* ordered Cd0.4Zn0.6S0.6Te0.4 (space group #160): r²SCAN theoretical lowest direct band-gap energy E_dir 0.178 eV
* Ta2O5 (space group #65), at 6 GPa: optPBE-vdW theoretical lowest direct band-gap energy E_dir 2.867 eV; vs measured: Ta2O5 (Amm2) at ambient pressure: band gap = 4.0 eV (powder, diffuse reflectance)
* InHCl (space group #71): DSH theoretical lowest direct band-gap energy E_dir 4.218 eV
* GaO (space group #71): evGW0@r2SCAN theoretical lowest direct band-gap energy E_dir 3.755 eV
* BaBeGeO4 (space group #8), in the BaBeSiO4 lattice: CAM-B3LYP theoretical lowest direct band-gap energy E_dir 9.073 eV
* CaMgO2 (space group #129): GW (G0W0 from r2SCAN) theoretical lowest direct band-gap energy E_dir 5.278 eV
* RbScO2 (space group #194), at 3 GPa: r2SCAN+D3(BJ) theoretical lowest direct band-gap energy E_dir 4.481 eV
* TiSi3O8 (space group #12): DD-r2SCANH theoretical lowest direct band-gap energy E_dir 4.350 eV